Relaxed structures from a DFT study of vanadium (V, which isn't a vacancy) on Pb's site in PbTiO3 (P4mm)

They can include metastable forms and reference structures, such as a clean host or a free molecule. Learned potentials proposed many of the starting structures, and made any amorphous part.

A periodic cell (O36Pb11Ti12V, charge +3), relaxed in r2SCAN with forces of up to 0.21 eV/Å left:
60
Lattice="7.6846 -3.8423 4.4826 3.8423 7.6846 -4.4826 -3.8423 7.6846 4.4826" pbc="T T T"
O 3.83 5.561 -2.725
Ti 5.722 5.711 -2.436
O 1.86 5.817 -0.677
O 5.721 5.818 -0.67
O 1.359 1.657 -0.547
O 1.857 9.607 -0.538
Pb 7.633 3.807 -0.048
Pb 3.888 3.984 -0.006
Pb -0.034 7.734 0.121
Pb 3.839 7.704 0.129
Pb 7.61 7.759 0.075
Pb -0.05 11.509 0.128
Pb 3.843 11.51 0.147
V -0.032 0.837 0.651
O 1.413 0.116 1.464
O 10.086 3.971 1.486
O 7.748 2.106 1.605
O 5.684 3.851 1.555
O 5.905 -0.023 1.721
O 3.847 1.783 1.656
O -0.021 2.191 1.684
O 1.991 3.863 1.694
O 7.704 5.615 1.678
O -0.025 5.737 1.708
O 3.823 5.807 1.666
O 1.875 7.693 1.735
O 5.843 7.663 1.679
O 3.858 9.556 1.73
O 1.997 11.515 1.737
O -0.067 9.645 1.867
Ti 9.649 1.843 2.034
Ti 5.829 1.921 2.005
Ti 2.084 2.035 2.104
Ti 5.731 5.745 2.108
Ti 1.895 5.786 2.165
Ti 9.45 5.895 2.205
Ti 1.899 9.587 2.189
Ti 5.785 9.6 2.196
O 2.002 1.841 3.844
O 5.84 1.961 3.776
O 6.37 -2.227 3.879
O 5.774 5.726 3.862
O 1.87 5.796 3.926
O -1.898 5.739 3.996
O 1.975 9.618 3.954
O 5.784 9.554 3.951
Pb 7.666 0.321 4.39
Pb 3.896 3.768 4.523
Pb 0.093 7.562 4.528
Pb 3.867 7.66 4.491
O 3.851 5.689 5.975
O 5.673 0.021 6.238
O 3.844 1.944 6.156
O 1.874 3.847 6.153
O 5.764 3.829 6.171
O 0.008 5.905 6.236
O 5.62 7.642 6.264
Ti 2.053 5.693 6.592
Ti 5.731 1.938 6.73
Ti 5.667 5.67 6.672

A periodic cell (O36Pb11Ti12V, charge +1, atomic moments summing to 1.8 μB), relaxed in r2SCAN with forces of up to 0.14 eV/Å left:
60
Lattice="7.6846 -3.8423 4.4826 3.8423 7.6846 -4.4826 -3.8423 7.6846 4.4826" pbc="T T T"
V 3.836 7.68 -3.633
O 3.843 5.887 -2.852
Ti 5.811 5.728 -2.371
O 1.907 1.892 -0.561
O 1.904 5.753 -0.61
O 5.776 5.756 -0.613
O 1.91 9.621 -0.615
Pb 7.698 3.839 0.035
Pb -0.028 3.862 0.049
Pb 3.844 3.851 0.06
Pb -0.02 7.688 0.084
Pb 3.851 7.708 0.119
Pb 7.679 7.709 0.074
Pb -0.017 11.514 0.052
Pb 3.86 11.52 0.083
O 1.79 -0.001 1.626
O -0.004 1.791 1.623
O 5.741 3.833 1.643
O 9.727 3.843 1.621
O 5.791 0 1.667
O 3.828 1.875 1.67
O 7.703 1.958 1.664
O 1.876 3.835 1.669
O 3.828 5.75 1.659
O 7.697 5.718 1.665
O -0.014 5.777 1.678
O 1.924 7.692 1.677
O 5.767 7.686 1.675
O -0.004 9.593 1.682
O 3.843 9.622 1.687
O 1.881 11.541 1.683
Ti 5.766 1.917 2.101
Ti 9.57 1.876 2.117
Ti 1.957 1.966 2.099
Ti 1.902 5.776 2.117
Ti 5.749 5.752 2.102
Ti 9.567 5.81 2.111
Ti 1.912 9.601 2.135
Ti 5.789 9.63 2.161
O 5.802 -1.932 3.912
O 1.927 1.926 3.854
O 5.779 1.911 3.858
O -1.936 5.793 3.923
O 1.917 5.784 3.875
O 5.77 5.764 3.859
O 1.921 9.597 3.894
O 5.803 9.631 3.909
Pb 0.016 7.666 4.526
Pb 3.844 7.651 4.548
Pb 3.848 3.844 4.573
O 3.849 1.905 6.144
O 1.916 3.856 6.147
O 5.793 -0.001 6.175
O 5.759 3.842 6.157
O 0.002 5.8 6.177
O 3.86 5.778 6.15
O 5.801 7.689 6.179
Ti 1.964 5.76 6.645
Ti 5.749 1.951 6.657
Ti 5.76 5.734 6.656

A periodic cell (O36Pb11Ti12V, charge -1), relaxed in r2SCAN with forces of up to 0.23 eV/Å left:
60
Lattice="7.6846 -3.8423 4.4826 3.8423 7.6846 -4.4826 -3.8423 7.6846 4.4826" pbc="T T T"
V 3.835 7.693 -3.096
O 3.836 5.775 -2.839
Ti 5.795 5.743 -2.423
O 1.885 5.768 -0.653
O 5.793 5.778 -0.652
O 1.994 1.997 -0.562
O 1.905 9.621 -0.639
Pb 3.82 3.86 0.041
Pb 7.649 3.871 0.017
Pb -0.019 11.477 0.03
Pb -0.037 7.687 0.092
Pb 3.847 7.713 0.096
Pb 7.68 7.715 0.07
Pb 3.864 11.531 0.078
O 1.909 0.007 1.621
O 5.75 -0.003 1.638
O -0.014 1.924 1.619
O 3.852 1.94 1.625
O 7.664 1.915 1.622
O 1.904 3.875 1.625
O 5.766 3.859 1.623
O 9.605 3.859 1.625
O -0.021 5.772 1.646
O 7.664 5.774 1.635
O 3.833 5.759 1.67
O 1.885 7.696 1.672
O 5.772 7.704 1.68
O -0.013 9.612 1.651
O 3.839 9.621 1.693
O 1.908 11.512 1.655
Ti 1.944 1.964 2.049
Ti 5.758 1.931 2.069
Ti 9.562 1.9 2.06
Ti 1.908 5.777 2.099
Ti 5.751 5.771 2.099
Ti 9.564 5.809 2.072
Ti 1.914 9.609 2.115
Ti 5.763 9.612 2.193
O 1.921 1.941 3.816
O 5.772 1.925 3.838
O 5.686 -1.827 3.909
O -1.854 5.708 3.935
O 1.902 5.759 3.864
O 5.776 5.77 3.865
O 5.709 9.54 3.941
O 1.906 9.618 3.884
Pb 7.646 0.074 4.506
Pb 0.037 7.666 4.506
Pb 3.842 7.658 4.543
Pb 3.824 3.84 4.641
O 5.75 0.041 6.141
O 0.018 5.758 6.125
O 5.754 7.665 6.136
O 3.837 1.933 6.189
O 1.909 3.843 6.18
O 5.77 3.85 6.176
O 3.838 5.77 6.178
Ti 1.925 5.772 6.643
Ti 5.748 1.94 6.671
Ti 5.753 5.761 6.656

A periodic cell (O36Pb11Ti12V, charge -1, atomic moments summing to 1.7 μB), relaxed in r2SCAN with forces of up to 0.25 eV/Å left:
60
Lattice="7.6846 -3.8423 4.4826 3.8423 7.6846 -4.4826 -3.8423 7.6846 4.4826" pbc="T T T"
V 3.837 7.672 -3.48
O 3.838 5.701 -2.841
Ti 5.795 5.723 -2.396
O 1.903 5.732 -0.627
O 5.799 5.744 -0.629
O 1.924 9.641 -0.633
O 1.953 1.945 -0.545
Pb -0.033 3.848 0.046
Pb 3.845 3.869 0.04
Pb 7.685 3.851 0.049
Pb -0.026 7.686 0.086
Pb 3.861 7.713 0.126
Pb 7.675 7.722 0.074
Pb -0.011 11.521 0.063
Pb 3.87 11.507 0.078
O 3.854 1.922 1.624
O 7.678 1.916 1.644
O 0.001 1.969 1.616
O 1.945 3.876 1.623
O 5.767 3.85 1.634
O 3.847 5.79 1.64
O 7.682 5.756 1.643
O 1.917 7.692 1.636
O 1.876 0.006 1.688
O 5.765 -0.014 1.671
O 9.646 3.837 1.684
O -0.012 5.763 1.661
O 5.779 7.7 1.663
O -0.002 9.606 1.68
O 3.854 9.581 1.679
O 1.947 11.501 1.667
Ti 5.762 1.925 2.084
Ti 9.574 1.868 2.09
Ti 1.953 1.977 2.055
Ti 1.908 5.77 2.087
Ti 5.766 5.758 2.096
Ti 9.585 5.812 2.085
Ti 1.916 9.603 2.122
Ti 5.783 9.621 2.19
O 1.943 1.973 3.82
O 5.724 -1.883 3.934
O 5.756 1.938 3.85
O -1.885 5.736 3.936
O 1.909 5.766 3.851
O 5.772 5.754 3.859
O 1.925 9.589 3.888
O 5.751 9.569 3.944
Pb 0.025 7.658 4.548
Pb 3.842 3.84 4.614
Pb 3.835 7.638 4.569
O 5.733 0.038 6.149
O 0.016 5.765 6.143
O 3.838 1.942 6.182
O 1.899 3.84 6.184
O 5.779 3.844 6.169
O 3.838 5.743 6.187
O 5.731 7.647 6.154
Ti 5.752 1.942 6.665
Ti 5.755 5.743 6.665
Ti 1.934 5.755 6.662

A periodic cell (O36Pb11Ti12V, charge -1, atomic moments summing to 3.4 μB), relaxed in r2SCAN with forces of up to 0.14 eV/Å left:
60
Lattice="7.6846 -3.8423 4.4826 3.8423 7.6846 -4.4826 -3.8423 7.6846 4.4826" pbc="T T T"
V 3.844 7.684 -2.926
O 3.848 5.705 -2.833
Ti 5.808 5.733 -2.387
O 1.992 1.989 -0.581
O 1.891 5.739 -0.627
O 5.816 5.758 -0.62
O 1.901 9.639 -0.619
Pb -0.02 3.83 0.036
Pb 3.847 3.85 0.031
Pb 7.718 3.854 0.036
Pb -0.009 11.542 0.046
Pb -0.028 7.683 0.075
Pb 3.855 7.703 0.119
Pb 7.681 7.708 0.064
Pb 3.859 11.519 0.067
O 1.981 0.001 1.629
O 3.863 1.939 1.618
O 7.667 1.895 1.639
O 0.002 1.98 1.635
O 5.775 3.848 1.634
O 9.55 3.846 1.638
O 1.93 3.867 1.62
O -0.01 5.761 1.643
O 3.841 5.767 1.637
O 7.67 5.777 1.65
O 1.906 7.686 1.64
O 5.75 -0.01 1.653
O 5.767 7.698 1.659
O -0.006 9.604 1.65
O 3.847 9.601 1.667
O 1.931 11.507 1.66
Ti 5.762 1.924 2.085
Ti 9.569 1.883 2.09
Ti 1.962 1.963 2.074
Ti 1.91 5.762 2.084
Ti 5.76 5.757 2.093
Ti 9.575 5.805 2.097
Ti 1.914 9.605 2.104
Ti 5.773 9.614 2.175
O 5.756 1.937 3.847
O 1.966 1.962 3.838
O 1.917 5.75 3.844
O 5.694 -1.853 3.911
O -1.846 5.697 3.908
O 5.764 5.754 3.854
O 5.709 9.538 3.919
O 1.921 9.596 3.863
Pb -0.008 7.664 4.524
Pb 3.837 7.655 4.546
Pb 3.835 3.836 4.609
O 5.746 0.032 6.135
O 0.028 5.744 6.128
O 5.748 7.656 6.134
O 3.841 1.927 6.182
O 1.912 3.839 6.179
O 5.777 3.843 6.163
O 3.84 5.762 6.177
Ti 5.758 1.93 6.646
Ti 1.933 5.761 6.648
Ti 5.76 5.752 6.64

A periodic cell (O36Pb11Ti12V, atomic moments summing to 2.6 μB), relaxed in r2SCAN with forces of up to 0.30 eV/Å left:
60
Lattice="7.6846 -3.8423 4.4826 3.8423 7.6846 -4.4826 -3.8423 7.6846 4.4826" pbc="T T T"
V 3.839 7.683 -3.504
O 3.846 5.711 -2.857
Ti 5.798 5.718 -2.386
O 1.948 1.933 -0.56
O 1.926 5.742 -0.626
O 5.787 5.737 -0.627
O 1.931 9.636 -0.633
Pb -0.028 3.839 0.046
Pb 3.851 3.862 0.046
Pb 7.702 3.842 0.057
Pb -0.025 7.689 0.076
Pb 3.859 7.711 0.121
Pb 7.674 7.721 0.068
Pb -0.011 11.538 0.058
Pb 3.867 11.506 0.078
O 3.841 1.906 1.649
O -0.004 1.974 1.612
O 5.759 3.842 1.639
O 1.94 3.866 1.642
O 3.846 5.785 1.643
O 1.918 7.69 1.64
O 1.863 0 1.694
O 5.773 -0.007 1.676
O 7.69 1.932 1.659
O 9.658 3.843 1.688
O 7.688 5.742 1.651
O -0.01 5.764 1.669
O 5.779 7.691 1.662
O -0.001 9.603 1.682
O 3.85 9.581 1.675
O 1.944 11.508 1.672
Ti 5.763 1.922 2.092
Ti 9.584 1.872 2.102
Ti 1.945 1.975 2.074
Ti 1.908 5.774 2.094
Ti 5.761 5.756 2.099
Ti 9.581 5.815 2.094
Ti 1.916 9.6 2.124
Ti 5.78 9.62 2.174
O 5.753 1.937 3.848
O 1.925 1.962 3.831
O 5.739 -1.89 3.924
O -1.893 5.751 3.923
O 1.91 5.773 3.851
O 5.761 5.753 3.854
O 1.925 9.586 3.883
O 5.752 9.57 3.923
Pb 3.841 3.84 4.597
Pb 3.833 7.644 4.561
Pb 0.015 7.662 4.556
O 5.735 0.029 6.154
O 3.837 1.939 6.172
O 1.897 3.844 6.182
O 5.775 3.844 6.165
O 3.84 5.748 6.182
O 0.007 5.778 6.157
O 5.744 7.66 6.16
Ti 5.75 1.946 6.655
Ti 5.758 5.742 6.657
Ti 1.94 5.755 6.657

A periodic cell (O36Pb11Ti12V, charge +2, atomic moments summing to 0.9 μB), relaxed in r2SCAN with forces of up to 0.18 eV/Å left:
60
Lattice="7.6846 -3.8423 4.4826 3.8423 7.6846 -4.4826 -3.8423 7.6846 4.4826" pbc="T T T"
V 3.838 7.681 -3.443
O 3.843 5.932 -2.865
Ti 5.857 5.69 -2.395
O 1.891 5.746 -0.636
O 5.781 5.74 -0.639
O 1.894 9.632 -0.639
O 1.939 1.914 -0.529
Pb 7.651 3.837 -0.005
Pb 3.849 3.87 0.018
Pb -0.032 7.685 0.076
Pb 3.856 7.716 0.133
Pb 7.657 7.739 0.055
Pb 3.893 11.499 0.064
O 1.747 -0.002 1.612
O -0.007 1.749 1.614
O 5.729 3.829 1.624
O 9.769 3.844 1.597
O 3.821 5.746 1.649
O 5.8 0.004 1.66
O 3.831 1.859 1.677
O 7.702 1.977 1.661
O 1.861 3.839 1.678
O 7.687 5.701 1.663
O -0.015 5.779 1.678
O 1.925 7.693 1.673
O 5.762 7.679 1.672
O -0.003 9.589 1.675
O 3.841 9.624 1.683
O 1.871 11.538 1.68
Ti 9.532 1.836 2.094
Ti 5.766 1.917 2.095
Ti 1.996 2.007 2.081
Ti 5.733 5.747 2.097
Ti 1.897 5.784 2.11
Ti 9.519 5.851 2.09
Ti 1.909 9.592 2.129
Ti 5.788 9.625 2.184
O 1.931 1.93 3.834
O 5.785 -1.899 3.934
O 5.785 1.906 3.854
O 1.919 5.8 3.871
O 5.767 5.763 3.854
O 1.917 9.594 3.891
O 5.78 9.604 3.929
O -1.908 5.77 3.951
Pb 7.644 0.075 4.493
Pb 3.836 7.623 4.529
Pb 7.659 7.614 4.496
Pb 0.067 7.66 4.491
Pb 3.856 3.844 4.609
O 5.803 0.004 6.178
O 3.85 1.899 6.17
O 5.761 3.844 6.19
O 1.916 3.858 6.173
O 0.012 5.815 6.183
O 3.87 5.784 6.178
O 5.822 7.686 6.184
Ti 5.752 1.957 6.687
Ti 5.77 5.731 6.691
Ti 1.978 5.765 6.671

A periodic cell (O36Pb11Ti12V, charge +3), relaxed in r2SCAN with forces of up to 0.30 eV/Å left:
60
Lattice="7.6846 -3.8423 4.4826 3.8423 7.6846 -4.4826 -3.8423 7.6846 4.4826" pbc="T T T"
V 3.807 7.611 -3.422
O 3.814 5.84 -2.791
Ti 5.835 5.652 -2.368
O 5.843 5.633 -0.611
O 1.833 9.636 -0.603
O 2.034 1.956 -0.511
O 1.877 5.655 -0.479
Pb 3.867 3.765 0.044
Pb 7.656 3.806 0.017
Pb -0.022 11.414 0.042
Pb -0.032 3.78 0.051
Pb 3.742 7.544 0.142
Pb -0.046 7.632 0.1
Ti 5.789 9.584 1.42
O 1.765 -0.054 1.645
O 5.793 -0.039 1.615
O -0.015 1.719 1.649
O 5.765 3.771 1.626
O 7.695 5.645 1.622
O 5.746 7.637 1.637
O 1.867 11.495 1.642
O 7.737 1.903 1.68
O 9.724 3.764 1.682
O -0.026 5.698 1.707
O 3.815 5.681 1.67
O 1.904 7.637 1.68
O -0.006 9.582 1.654
O 3.844 9.557 1.66
O 3.804 1.813 1.755
O 1.852 3.741 1.783
Ti 1.988 1.935 2.14
Ti 5.804 1.866 2.107
Ti 1.875 5.727 2.127
Ti 5.742 5.727 2.066
Ti 9.527 5.776 2.124
Ti 1.931 9.553 2.115
Ti -1.905 9.557 2.227
Ti 9.54 1.785 2.251
O 5.771 5.715 3.828
O 5.672 -1.876 3.856
O 5.822 1.84 3.86
O -1.855 5.607 3.907
O 1.945 5.792 3.89
O 1.91 9.57 3.877
O 1.916 1.855 3.996
Pb 3.978 -0.136 4.431
Pb -0.101 3.912 4.447
Pb 3.984 3.93 4.529
Pb -0.001 7.638 4.496
Pb 3.794 7.596 4.536
O 3.831 1.845 6.104
O 1.911 3.796 6.093
O -0.011 5.758 6.141
O 3.878 5.772 6.132
O 5.778 -0.069 6.156
O 5.778 3.816 6.187
O 5.81 7.673 6.213
Ti 1.965 5.692 6.597
Ti 5.721 1.906 6.65
O 3.733 3.691 8.432

A periodic cell (O36Pb11Ti12V, charge +2, atomic moments summing to 0.9 μB), relaxed in r2SCAN with forces of up to 0.38 eV/Å left:
60
Lattice="7.6846 -3.8423 4.4826 3.8423 7.6846 -4.4826 -3.8423 7.6846 4.4826" pbc="T T T"
V 3.593 7.426 -3.644
O 3.786 5.831 -2.686
Ti 5.828 5.741 -2.379
O 1.97 1.978 -0.59
O 5.87 5.81 -0.615
O 1.978 9.698 -0.605
O 1.851 5.671 -0.431
Pb 3.859 11.529 0.026
Pb 3.835 3.836 0.085
Pb 7.608 3.903 0.099
Pb 0.014 7.701 0.12
Pb 0.057 11.458 0.109
Pb 3.938 7.789 0.218
O 1.658 -0.093 1.402
O -0.095 1.65 1.426
O 5.79 0.001 1.627
O 3.785 1.816 1.651
O 7.696 1.933 1.717
O 1.815 3.78 1.695
O 5.739 3.841 1.667
O 3.852 5.742 1.718
O 7.697 5.704 1.707
O -0.011 5.787 1.69
O 1.938 7.715 1.726
O 0.028 9.619 1.675
O 1.897 11.552 1.694
O 9.676 3.775 1.793
O 5.81 7.759 1.857
O 3.933 9.666 1.856
Ti 1.886 1.882 1.974
Ti 5.739 1.927 2.097
Ti 1.915 5.763 2.088
Ti 9.571 5.813 2.116
Ti 5.757 5.821 2.165
Ti 1.982 9.609 2.187
Ti 5.971 9.828 2.225
Ti 9.504 1.818 2.304
O 1.817 1.769 3.724
O 5.68 -1.908 3.848
O 5.746 1.911 3.85
O -1.904 5.662 3.861
O 5.765 5.737 3.921
O 1.947 5.805 3.855
O 1.905 9.626 3.941
O 6.595 10.434 3.924
Pb 7.65 -0.058 4.492
Pb 3.835 0.033 4.505
Pb 3.922 3.904 4.48
Pb -0.029 7.665 4.451
Pb 3.792 7.635 4.567
O 3.848 1.931 6.043
O 1.943 3.862 6.039
O 5.798 -0.024 6.139
O -0.007 5.817 6.116
O 3.857 5.792 6.123
O 5.763 3.848 6.162
O 5.786 7.709 6.181
Ti 5.797 1.931 6.604
Ti 5.778 5.75 6.629
Ti 1.94 5.798 6.592

A periodic cell (O36Pb11Ti12V, charge +1, atomic moments summing to 1.8 μB), relaxed in r2SCAN with forces of up to 0.19 eV/Å left:
60
Lattice="7.6846 -3.8423 4.4826 3.8423 7.6846 -4.4826 -3.8423 7.6846 4.4826" pbc="T T T"
V 3.873 7.645 -3.638
O 3.834 5.869 -2.814
Ti 5.799 5.714 -2.344
O 1.868 1.836 -0.555
O 5.768 5.714 -0.586
O 1.872 5.781 -0.599
O 1.915 9.575 -0.618
Pb 7.693 3.833 0.033
Pb -0.059 3.868 0.069
Pb 3.83 3.861 0.073
Pb -0.039 7.693 0.088
Pb 3.821 7.702 0.117
Pb 7.679 7.697 0.079
Pb -0.046 11.521 0.058
Pb 3.857 11.502 0.102
O -0.013 1.779 1.602
O 5.722 3.829 1.646
O 9.738 3.832 1.581
O 1.793 -0.006 1.692
O 5.771 0.005 1.656
O 3.804 1.883 1.685
O 7.69 1.964 1.663
O 1.846 3.838 1.679
O 3.808 5.741 1.665
O 7.691 5.702 1.663
O -0.049 5.789 1.732
O 1.913 7.689 1.69
O 5.755 7.681 1.67
O -0.028 9.585 1.696
O 3.826 9.622 1.685
O 1.864 11.534 1.676
Ti 5.75 1.917 2.1
Ti 9.552 1.884 2.13
Ti 1.93 1.971 2.116
Ti 1.875 5.776 2.133
Ti 5.736 5.755 2.095
Ti 9.56 5.793 2.113
Ti 1.886 9.598 2.14
Ti 5.776 9.619 2.149
O 5.762 -1.881 3.899
O 5.773 1.895 3.857
O 1.876 1.966 3.873
O 1.919 5.777 3.89
O 5.757 5.773 3.852
O -2.084 5.926 3.944
O 1.9 9.607 3.899
O 5.806 9.604 3.897
Pb -0.028 7.679 4.537
Pb 3.821 7.653 4.543
Pb 3.823 3.855 4.563
O 3.829 1.908 6.117
O 5.728 3.85 6.134
O 3.839 5.784 6.146
O 5.775 0.001 6.212
O 1.899 3.856 6.15
O -0.018 5.796 6.177
O 5.788 7.693 6.197
Ti 1.939 5.772 6.631
Ti 5.701 1.98 6.678
Ti 5.732 5.739 6.662

A periodic cell (O36Pb11Ti12V, charge -1, atomic moments summing to 3.6 μB), relaxed in r2SCAN with forces of up to 0.24 eV/Å left:
60
Lattice="7.6846 -3.8423 4.4826 3.8423 7.6846 -4.4826 -3.8423 7.6846 4.4826" pbc="T T T"
O 3.854 5.667 -2.707
Ti 5.795 5.765 -2.325
O 1.884 1.925 -0.591
O 5.828 5.783 -0.558
O 1.943 9.587 -0.598
O 1.884 5.792 -0.547
Pb -0.028 3.847 0.112
Pb 3.835 3.858 0.101
Pb 7.794 3.877 0.073
Pb -0.008 7.694 0.094
Pb 3.875 7.74 0.124
Pb 0.002 11.47 0.091
Pb 3.88 11.496 0.087
V 0.014 14.826 0.381
O 1.75 -0.013 1.629
O 5.825 0.024 1.603
O 3.821 1.858 1.636
O 7.727 1.995 1.638
O 9.798 3.833 1.627
O 5.725 3.852 1.637
O 7.733 5.681 1.634
O -0.012 2.069 1.71
O 1.966 3.871 1.654
O 3.867 5.814 1.653
O 1.921 7.717 1.666
O 5.862 7.726 1.71
O 0.009 9.64 1.69
O 3.896 9.621 1.71
O 1.973 11.542 1.66
O -0.031 5.779 1.758
Ti 1.871 1.915 2.067
Ti 5.774 1.946 2.053
Ti 1.916 5.793 2.096
Ti 5.796 5.787 2.07
Ti 9.65 5.766 2.111
Ti 1.948 9.621 2.138
Ti 5.865 9.679 2.1
Ti 9.6 1.931 2.17
O 5.795 -1.897 3.839
O 1.882 1.934 3.84
O 5.789 1.934 3.818
O 5.811 5.769 3.84
O 1.977 5.809 3.864
O -2.259 6.01 3.881
O 1.921 9.614 3.9
O 6.14 9.875 3.851
Pb 3.898 0.012 4.542
Pb 3.87 3.902 4.452
Pb -0.061 7.718 4.55
Pb 3.828 7.674 4.552
O 3.856 2.002 5.964
O 1.907 3.889 6.05
O 5.768 3.884 6.091
O -0.007 5.843 6.129
O 3.855 5.779 6.081
O 5.739 7.708 6.144
O 5.686 0.045 6.199
Ti 5.699 1.999 6.609
Ti 1.945 5.792 6.558
Ti 5.747 5.779 6.615

A periodic cell (O36Pb11Ti12V, charge +1, atomic moments summing to 1.8 μB), relaxed in r2SCAN with forces of up to 0.17 eV/Å left:
60
Lattice="7.6846 -3.8423 4.4826 3.8423 7.6846 -4.4826 -3.8423 7.6846 4.4826" pbc="T T T"
V 3.685 7.518 -3.751
O 3.818 5.824 -2.738
Ti 5.806 5.754 -2.352
O 1.947 1.939 -0.596
O 5.818 5.825 -0.593
O 1.99 9.66 -0.602
O 1.877 5.71 -0.506
Pb -0.025 3.813 0.031
Pb 3.844 3.843 0.086
Pb 7.695 3.875 0.102
Pb 0.011 7.707 0.109
Pb 7.677 7.711 0.068
Pb 0.031 11.529 0.109
Pb 3.857 11.527 0.081
Pb 3.919 7.769 0.193
O 1.734 -0.054 1.496
O -0.055 1.729 1.495
O 5.801 -0.005 1.647
O 3.803 1.839 1.661
O 7.704 1.938 1.681
O 1.846 3.808 1.677
O 5.744 3.841 1.667
O 9.673 3.812 1.739
O 3.849 5.75 1.702
O 7.701 5.714 1.697
O -0.01 5.787 1.684
O 1.933 7.71 1.708
O 0.019 9.614 1.677
O 1.894 11.553 1.701
O 5.802 7.738 1.82
O 3.902 9.655 1.822
Ti 1.897 1.903 2.013
Ti 5.756 1.927 2.087
Ti 1.916 5.77 2.096
Ti 9.591 5.798 2.122
Ti 9.554 1.87 2.224
Ti 5.764 5.8 2.153
Ti 1.96 9.61 2.174
Ti 5.915 9.759 2.225
O 1.846 1.832 3.766
O 5.766 1.911 3.843
O 5.764 -1.968 3.866
O 5.764 5.734 3.908
O -1.964 5.752 3.873
O 1.934 5.788 3.857
O 1.892 9.609 3.93
O 6.283 10.12 3.943
Pb 3.897 3.882 4.495
Pb -0.03 7.669 4.495
Pb 3.81 7.637 4.577
O 3.859 1.932 6.053
O 5.762 3.849 6.145
O 1.941 3.864 6.058
O 3.859 5.782 6.12
O 5.798 -0.01 6.154
O -0.002 5.81 6.157
O 5.782 7.704 6.172
Ti 5.775 1.943 6.608
Ti 1.948 5.773 6.6
Ti 5.777 5.75 6.619

A periodic cell (O36Pb11Ti12V, charge +2, atomic moments summing to 0.9 μB), relaxed in r2SCAN with forces of up to 0.21 eV/Å left:
60
Lattice="7.6846 -3.8423 4.4826 3.8423 7.6846 -4.4826 -3.8423 7.6846 4.4826" pbc="T T T"
V 3.798 7.596 -3.507
O 3.815 5.786 -2.727
Ti 5.805 5.678 -2.351
O 5.844 5.643 -0.594
O 1.839 9.642 -0.584
O 2.017 1.952 -0.529
O 1.88 5.655 -0.459
Pb 3.727 11.604 -0.028
Pb -0.029 3.749 0.08
Pb 3.87 3.752 0.064
Pb 7.69 3.82 0.066
Pb 3.744 7.546 0.131
Pb -0.043 7.646 0.102
Pb 0 11.445 0.088
Ti 5.796 9.589 1.407
O 5.781 -0.044 1.615
O 5.777 3.778 1.633
O 7.699 5.674 1.618
O 1.887 11.494 1.644
O 1.821 -0.05 1.676
O -0.006 1.769 1.687
O 3.812 1.833 1.733
O 7.731 1.883 1.671
O -0.026 5.7 1.703
O 3.825 5.692 1.663
O 1.907 7.639 1.671
O 5.749 7.649 1.651
O -0.007 9.585 1.664
O 3.856 9.555 1.674
O 1.875 3.746 1.769
O 9.673 3.767 1.755
Ti 1.962 1.907 2.134
Ti 5.799 1.867 2.098
Ti 1.877 5.715 2.115
Ti 5.758 5.735 2.06
Ti 9.557 5.752 2.144
Ti 1.935 9.561 2.108
Ti 9.561 1.812 2.269
O 5.67 -1.874 3.845
O 5.781 5.723 3.822
O 5.815 1.845 3.85
O -1.855 5.606 3.893
O 1.939 5.778 3.875
O 1.922 9.575 3.869
O 1.917 1.858 3.99
Pb 3.982 -0.14 4.441
Pb 3.986 3.935 4.517
Pb -0.03 7.634 4.527
Pb 3.781 7.591 4.557
O 5.768 -0.063 6.147
O 3.835 1.844 6.078
O 1.906 3.794 6.07
O -0.008 5.739 6.132
O 3.871 5.763 6.115
O 5.782 3.815 6.16
O 5.785 7.666 6.206
Ti 5.72 1.904 6.633
Ti 1.953 5.687 6.583
Ti 5.775 5.723 6.691
O 3.666 3.625 8.339

A periodic cell (O36Pb11Ti12V, charge -1, atomic moments summing to 3.5 μB), relaxed in r2SCAN with forces of up to 0.31 eV/Å left:
60
Lattice="7.6846 -3.8423 4.4826 3.8423 7.6846 -4.4826 -3.8423 7.6846 4.4826" pbc="T T T"
V 3.833 7.683 -3.641
O 3.844 5.734 -2.86
Ti 5.792 5.725 -2.385
O 1.948 1.93 -0.556
O 1.929 5.744 -0.615
O 5.784 5.74 -0.62
O 1.936 9.632 -0.622
Pb -0.024 3.835 0.059
Pb 7.699 3.841 0.069
Pb 3.843 3.85 0.058
Pb -0.028 7.688 0.088
Pb 3.862 7.71 0.115
Pb 7.683 7.713 0.085
Pb -0.012 11.541 0.072
Pb 3.861 11.519 0.091
O -0.006 1.952 1.61
O 5.752 3.839 1.639
O 1.932 3.858 1.644
O 3.846 5.779 1.645
O 1.917 7.69 1.642
O 1.83 -0.001 1.676
O 5.779 -0.004 1.675
O 3.836 1.893 1.653
O 7.696 1.941 1.662
O 9.682 3.842 1.675
O 7.693 5.731 1.654
O -0.01 5.763 1.667
O 5.781 7.687 1.66
O 0 9.605 1.679
O 3.85 9.587 1.671
O 1.938 11.516 1.673
Ti 5.764 1.921 2.092
Ti 9.586 1.877 2.106
Ti 1.94 1.966 2.074
Ti 1.911 5.774 2.095
Ti 5.761 5.756 2.099
Ti 9.585 5.808 2.098
Ti 1.918 9.599 2.123
Ti 5.775 9.617 2.165
O 1.923 1.958 3.838
O 5.745 -1.899 3.928
O 5.752 1.938 3.856
O -1.895 5.757 3.927
O 1.914 5.774 3.862
O 5.76 5.752 3.863
O 1.925 9.59 3.89
O 5.758 9.582 3.925
Pb 3.838 3.84 4.604
Pb 0.016 7.662 4.56
Pb 3.835 7.653 4.569
O 5.74 0.021 6.154
O 3.838 1.939 6.167
O 1.898 3.847 6.18
O 5.773 3.845 6.166
O 0.001 5.793 6.159
O 3.843 5.752 6.178
O 5.749 7.668 6.158
Ti 5.755 1.943 6.648
Ti 1.939 5.758 6.649
Ti 5.761 5.745 6.65
